PBEsol predicts that Au7Ag (space group Pmmm) (+1.5% uniaxial strain along [001]) has a lattice constant a of 2.871 Å, a unit cell dimension b of 5.752 Å, a lattice constant c of 8.215 Å, a crystallographic density Dx of 18.20 g/cc, a mean NN distance of 2.869 Å and a d_min(Ag–first shell) of 2.871 Å.
PBE gives PtNiGe2 (space group Pmc21) (-2.4% biaxial strain in the (001) plane) a lattice constant a of 3.519 Å, a unit cell dimension b of 5.922 Å, a lattice constant c of 5.747 Å, a crystallographic density Dx of 11.06 g/cc, a mean NN distance of 2.417 Å and a d_min(Ge–first shell) of 2.393 Å.
PBEsol gives LiAgGa2O4 (space group #156) (uniaxially strained by -2.4% along [0001]) a lattice constant a of 3.149 Å, a lattice constant c of 22.11 Å, a crystallographic density Dx of 5.565 g/cc, a mean NN distance of 1.884 Å, a d_min(Li–first shell) of 1.896 Å and a d_max from Li to its first coordination shell of 1.983 Å.
r2SCAN predicts that Re3B (space group #63) (biaxial ε∥ = -1.5%, (001) plane) has a lattice constant a of 2.857 Å, a unit cell dimension b of 9.211 Å, a lattice constant c of 7.403 Å, a crystallographic density Dx of 19.41 g/cc, a mean NN distance of 2.208 Å and a d_min(Re–first shell) of 2.196 Å. Experimentally, Re3B (Cmcm) has a = 2.89, b = 9.313, c = 7.258 Å (diffraction, on the paper's own axes). Experimentally, unstrained Re3B (orthorhombic, Cmcm) has a density of 19.36 g/cm³ (theoretical density from lattice).
PBE gives Mg2Mn5GeC2 (space group #127) a lattice constant a of 9.017 Å and a lattice constant c of 2.802 Å.
PBEsol predicts that Ga2Al2GeO8 (space group #12) (under 3 GPa pressure) has a lattice constant a of 11.80 Å, a unit cell dimension b of 2.943 Å, a lattice constant c of 9.270 Å, a crystallographic density Dx of 4.964 g/cc, a mean NN distance of 1.837 Å and a d_min(Ge–first shell) of 1.834 Å.
PBE+U gives Gd2RuAg3 (space group #194) a lattice constant a of 5.477 Å and a lattice constant c of 9.631 Å.
PBE predicts that ordered In0.5Ga0.375Al0.125N (space group #81) has a lattice constant a of 4.781 Å, a lattice constant c of 9.530 Å, a crystallographic density Dx of 6.154 g/cc and a mean NN distance of 2.013 Å.
r2SCAN predicts that Ge6SSe3Te2 (space group C2/m) (at 1.5 GPa) has a lattice constant a of 17.47 Å, a unit cell dimension b of 4.006 Å, a lattice constant c of 8.007 Å, a crystallographic density Dx of 5.854 g/cc, a mean NN distance of 2.767 Å and a d_min(Te–first shell) of 2.849 Å.
r2SCAN+D3(BJ) gives VGe2Sb (space group P3m1) a lattice constant a of 3.913 Å, a lattice constant c of 20.41 Å, a crystallographic density Dx of 5.854 g/cc and a mean NN distance of 2.561 Å.
PBE gives Sr2TiNbO6 (space group #87) (biaxial ε∥ = +1%, (001) plane) a lattice constant a of 5.703 Å, a lattice constant c of 7.976 Å, a crystallographic density Dx of 5.274 g/cc, a mean NN distance of 2.150 Å, a d_min(Nb–first shell) of 2.005 Å and a d_max from Nb to its first coordination shell of 2.027 Å.
PBE+D3(BJ) predicts that MoSSe (space group P63mc) (+1.6% biaxial strain in the (0001) plane) has a lattice constant a of 3.262 Å, a lattice constant c of 12.28 Å, a crystallographic density Dx of 6.074 g/cc, a mean NN distance of 2.455 Å, a d_min(Se–first shell) of 2.533 Å and a d_max from Se to its first coordination shell of 2.533 Å.
PBE+D3(BJ) gives VSnS4 (space group #10) a lattice constant a of 5.419 Å, a unit cell dimension b of 3.441 Å, a lattice constant c of 6.268 Å, a crystallographic density Dx of 4.232 g/cc, a mean NN distance of 2.407 Å and a cell angle beta (conventional cell) of 90.78 degrees.
PBE predicts that HfZr3S8 (space group I-42m) (at 1 GPa) has a lattice constant a of 6.223 Å, a lattice constant c of 12.81 Å, a crystallographic density Dx of 4.745 g/cc, a mean NN distance of 2.514 Å, a d_min(S–first shell) of 2.449 Å and a d_max from S to its first coordination shell of 2.732 Å.
PBEsol predicts that Al2ScN3 (space group #156) (uniaxially strained by +1.5% along [1-100]) has a lattice constant a of 3.269 Å, a lattice constant c of 15.33 Å, a crystallographic density Dx of 3.330 g/cc, a mean NN distance of 1.922 Å, a d_min(N–first shell) of 1.884 Å and a d_max from N to its first coordination shell of 2.145 Å.
PBEsol gives AuAg2Cl3 (space group #63) a lattice constant a of 4.119 Å, a unit cell dimension b of 21.18 Å, a lattice constant c of 5.810 Å, a crystallographic density Dx of 6.803 g/cc and a mean NN distance of 2.561 Å.
PBE predicts that ZrAlB4 (space group #47) (biaxial ε∥ = -1%, (001) plane) has a lattice constant a of 3.081 Å, a unit cell dimension b of 3.389 Å, a lattice constant c of 5.343 Å, a crystallographic density Dx of 4.805 g/cc, a mean NN distance of 1.983 Å and a d_min(Zr–first shell) of 2.472 Å.
PBEsol predicts that GeWO5 (space group #107) (under 20 GPa pressure) has a lattice constant a of 5.010 Å, a lattice constant c of 7.864 Å, a crystallographic density Dx of 5.662 g/cc, a mean NN distance of 1.741 Å and an average distance from the Ge site to its 5 nearest neighbors of 1.747 Å.
PBE gives In2AlSbAs2 (space group #119) (biaxial ε∥ = -2%, (001) plane) a lattice constant a of 4.284 Å, a lattice constant c of 18.89 Å, a crystallographic density Dx of 5.058 g/cc, a mean NN distance of 2.618 Å, a d_min(As–first shell) of 2.523 Å and a d_max from As to its first coordination shell of 2.671 Å.
PBE predicts that WGeSiO6 (space group #3) (biaxial ε∥ = -2%, (001) plane) has a lattice constant a of 4.594 Å, a unit cell dimension b of 6.324 Å, a lattice constant c of 5.367 Å, a crystallographic density Dx of 4.377 g/cc, a mean NN distance of 1.700 Å and a d_min(Si–first shell) of 1.633 Å.
r2SCAN predicts that ordered GeSe0.5Te0.5 (space group #8) (biaxial ε∥ = -2%, (010) plane) has a lattice constant a of 7.503 Å, a unit cell dimension b of 4.101 Å, a lattice constant c of 6.850 Å, a crystallographic density Dx of 5.834 g/cc, a mean NN distance of 2.650 Å and a d_min(Se–first shell) of 2.584 Å.
PBE+U predicts that Rb3CrSi2O7 (space group #15) has a lattice constant a of 8.971 Å, a unit cell dimension b of 17.91 Å, a lattice constant c of 7.286 Å and a cell angle beta (conventional cell) of 125.9 degrees.
PBE gives Ge2Si (space group #156) a lattice constant a of 3.995 Å, a lattice constant c of 9.776 Å, a crystallographic density Dx of 4.260 g/cc and a mean NN distance of 2.432 Å.
PBE+D3(BJ) gives ordered W0.5Mo0.5S1.5Se0.5 (space group #156) (uniaxially strained by -1.5% along [0001]) a lattice constant a of 3.185 Å, a lattice constant c of 12.07 Å, a crystallographic density Dx of 7.127 g/cc, a mean NN distance of 2.425 Å, a d_min(S–first shell) of 2.404 Å and a d_max from S to its first coordination shell of 2.406 Å.
PBE+D3(BJ) predicts that ordered Sn0.5Ge0.5Se2 (space group #10) (biaxial ε∥ = +1.5%, (100) plane) has a lattice constant a of 5.763 Å, a unit cell dimension b of 3.778 Å, a lattice constant c of 6.564 Å, a crystallographic density Dx of 5.893 g/cc, a mean NN distance of 2.638 Å and a d_min(Ge–first shell) of 2.620 Å.
PBEsol predicts that GaAlO3 (space group Cm) (+2% biaxial strain in the (001) plane) has a lattice constant a of 12.28 Å, a unit cell dimension b of 3.043 Å, a lattice constant c of 5.682 Å, a crystallographic density Dx of 4.668 g/cc, a mean NN distance of 1.837 Å and a d_min(O–first shell) of 1.780 Å.
PBEsol gives PtNiGeSi (space group #26) a lattice constant a of 3.514 Å, a unit cell dimension b of 5.888 Å, a lattice constant c of 5.408 Å, a crystallographic density Dx of 10.52 g/cc and a mean NN distance of 2.340 Å.
LDA predicts that ordered Mg0.5Cd0.5Sc2Al (space group #166) has a lattice constant a of 4.790 Å, a lattice constant c of 23.51 Å, a crystallographic density Dx of 3.951 g/cc, a mean NN distance of 2.915 Å, a d_min(Cd–first shell) of 2.908 Å and a d_max from Cd to its first coordination shell of 2.926 Å.
PBE+D3(BJ) predicts that NbWMo2S8 (space group #156) has a lattice constant a of 3.187 Å, a lattice constant c of 24.01 Å, a crystallographic density Dx of 5.702 g/cc, a mean NN distance of 2.417 Å, a d_min(Nb–first shell) of 2.441 Å and a d_max from Nb to its first coordination shell of 2.442 Å.
r2SCAN predicts that Sc3Si2N3O4 (space group #119) has a lattice constant a of 3.496 Å, a lattice constant c of 18.60 Å, a crystallographic density Dx of 4.341 g/cc, a mean NN distance of 1.914 Å, a d_min(Sc–first shell) of 2.042 Å and a d_max from Sc to its first coordination shell of 2.702 Å.
PBEsol predicts that TaNb3N4 (space group P-6m2) (-0.75% uniaxial strain along [0001]) has a lattice constant a of 5.871 Å, a lattice constant c of 2.838 Å, a crystallographic density Dx of 10.11 g/cc, a mean NN distance of 2.201 Å, a d_min(N–first shell) of 2.195 Å and a d_max from N to its first coordination shell of 2.219 Å.
PBE predicts that Ga2Al3P3As2 (space group R3m) (-0.75% biaxial strain in the (0001) plane) has a lattice constant a of 3.929 Å, a lattice constant c of 48.66 Å, a crystallographic density Dx of 3.548 g/cc, a mean NN distance of 2.402 Å, a d_min(Ga–first shell) of 2.387 Å and a d_max from Ga to its first coordination shell of 2.483 Å.